DFT results

| Crystal | Symmetry | Functional | Average volume per atom [Å³ per atom] | experimental value |
|---|---|---|---|---|
| Ti2FeRu4RhB2 | P2/m, #10 | r²SCAN | 12.4 | - |
| HfGa2 | Imma | r²SCAN | 17.0 | HfGa2 (I41/amd): volume = 17.36 Å³/atom (diffraction) |
| LaPdAu4 | P-6m2, #187 | r²SCAN | 20.5 | - |
| TiAsO4 | Cm | r2SCAN+U | 13.1 | - |
| V4O7F5 | P1 | r2SCAN+U | 12.2 | - |
| CrPd9Bi2 | P4/mmm | r²SCAN | 16.4 | - |
| La4HfN5 | I4 | r²SCAN | 17.1 | - |
| Sc2RuSi2 | P4/mbm | r²SCAN | 16.5 | - |
| RbHg(HF2)F4 | P-1, #2 | r²SCAN | 14.7 | - |
| SrMgSnBr6 | P4_2nm, #102 | r2SCAN+rVV10 | 33.2 | - |
| La5In2Bi2 | Cmce, #64 | r2SCAN+rVV10 | 34.2 | - |
| CsNaPtCl6 | P312, #149 | r2SCAN+rVV10 | 32.2 | - |